{"compound": "Ti4C3As", "space_group": "P63/mmc", "method": "HLE17", "average DOS within approximately ±0.4 eV of the Fermi level [states/eV per atom]": 0.392}
{"compound": "Al6NP4As", "space_group": "Pm", "system": "neutral P on the As site, calculated in a cell of 48 atoms", "method": "M08-SO", "calculated maximum bandgap in the neighbourhood of the Fermi energy [eV]": 3.199, "calculated E_LUMO − E_HOMO [eV]": 3.199}
{"compound": "manganese disulfide", "space_group": "R-3m", "system": "two-dimensional structure, 2L", "method": "HSE06", "remark": "doubtful", "E_vac − E_CBM [eV]": 5.49}
{"compound": "Bi5S7", "space_group": "C2/m", "method": "r2SCAN+SOC", "average DOS within approximately ±0.4 eV of the Fermi level [states/eV per atom]": 0.265}
{"compound": "Fe5CoGe6", "space_group": "P2/m", "system": "neutral missing Fe atom (site 2 of 4), calculated in a cell of 24 atoms", "method": "r²SCAN", "average nearest-neighbor outward relaxation at the defect site [Å]": -0.073, "largest host-atom relaxation distance [Å]": 0.131}
{"compound": "(010)-oriented Y2PtSi surface", "space_group": "Amm2", "system": "7.9 Å thin film", "method": "rev-vdW-DF2", "work function [eV]": 3.52}
{"compound": "YPo", "space_group": "Fm-3m", "method": "PET-MAD-S 1.6 (machine-learned potential)", "volume per atom [A^3/atom]": 31.7, "experiment": "volume = 30.53 Å³/atom (diffraction)"}
{"compound": "Mo3Co3Al2", "space_group": "R32", "method": "MACE-MPA-0 (machine-learned potential)", "volume per atom [A^3/atom]": 13.3}
{"compound": "MgNi5AsP", "space_group": "C2/c", "method": "GGA-PBEsol", "volume per atom [A^3/atom]": 12.5}
{"compound": "TiNbZn2", "space_group": "P4/mmm", "system": "neutral missing Nb atom, 32 atoms per supercell, pure elements as reference", "method": "PET-MAD-S 1.6 (machine-learned potential)", "defect formation enthalpy ΔHf [eV]": 1.82}
{"compound": "Ba3VO5", "space_group": "I4/mcm", "method": "PBE0", "calculated maximum bandgap in the neighbourhood of the Fermi energy [eV]": 3.083, "calculated E_LUMO − E_HOMO [eV]": 3.083, "maximum site-projected spin moment [μB]": 0.906}
{"compound": "VWIr2", "space_group": "P4/mmm", "system": "neutral He in an interstitial position, 32 atoms per supercell, pure elements as reference", "method": "PET-OMAD-S (machine-learned potential)", "defect formation enthalpy ΔHf [eV]": 5.10}
{"compound": "(010)-oriented Fe5Ir surface", "space_group": "Cmmm", "system": "13.0 Å thin film", "method": "r²SCAN", "avg. NN distance rNN [Å]": 2.488, "slab thickness d between the centres of the outermost atoms [Å]": 11.63, "minimum interatomic distance [Å]": 2.476}
{"compound": "chalcopyrite copper aluminum ditelluride", "system": "Au incorporated on the Al sublattice, site fraction 1/10", "method": "r²SCAN", "cell parameter a [Å]": 6.043, "unit cell dimension c [Å]": 12.00, "mean distance between the dopant and its 4 nearest neighbours [Å]": 2.702, "relative change in volume per atom [%]": -0.004}
{"compound": "(010)-oriented Y2CuTe surface", "space_group": "Cmcm", "system": "11.2 Å thin film", "method": "r²SCAN", "avg. NN distance rNN [Å]": 2.874, "slab thickness d between the centres of the outermost atoms [Å]": 8.982, "minimum interatomic distance [Å]": 2.628}
{"compound": "ilmenite zinc metastannate", "system": "As incorporated on the Zn sublattice, site fraction 1/8", "method": "GGA-PBEsol", "calculated maximum bandgap in the neighbourhood of the Fermi energy [eV]": 1.315, "calculated E_LUMO − E_HOMO [eV]": 0.000, "experiment": "undoped ZnSnO3 (R-3): optical gap = 3.7 eV (at an unstated temperature, by optical absorption)"}
{"compound": "Al4PAsSb2", "space_group": "Amm2", "method": "GGA-PBEsol", "ΔEf [eV per atom]": -0.25}
{"compound": "RaAs2O6", "space_group": "P-31m", "system": "(10-11) surface, 10.4 Å film", "method": "r²SCAN", "γ_surf [J/m^2]": 0.57}
{"compound": "ThIn2PbTe4", "space_group": "P2/m", "method": "DD-r2SCANH", "calculated maximum bandgap in the neighbourhood of the Fermi energy [eV]": 0.945, "calculated E_LUMO − E_HOMO [eV]": 0.945}
{"compound": "CaRu2As2", "space_group": "I4/mmm", "system": "(100) surface, 6.2 Å film", "method": "r²SCAN", "avg. NN distance rNN [Å]": 2.533, "slab thickness d between the centres of the outermost atoms [Å]": 4.352, "minimum interatomic distance [Å]": 2.333}
{"compound": "platinum pernitride", "space_group": "Pa-3", "system": "Ga incorporated on the Pt sublattice, site fraction 1/16", "method": "r2SCAN+D3(BJ)", "calculated maximum bandgap in the neighbourhood of the Fermi energy [eV]": 1.573, "calculated E_LUMO − E_HOMO [eV]": 0.000}
{"compound": "(100)-oriented SrO3 surface", "space_group": "Aea2", "system": "11.7 Å thin film", "method": "mBEEF", "remark": "doubtful: it includes the strain energy of another functional's geometry", "γ_surf [J/m^2]": 0.53}
{"compound": "Hf3TiNi2Si4", "space_group": "Amm2", "method": "GGA-PBEsol", "ΔEf [eV per atom]": -0.83}
{"compound": "TiV2C2", "system": "(11-20)-oriented film, thickness: approx. 7 Å, indexing: ordered cell, substitution: Mo for outermost Ti", "method": "HSE06", "net spin moment [Bohr magnetons per atom]": 0.22}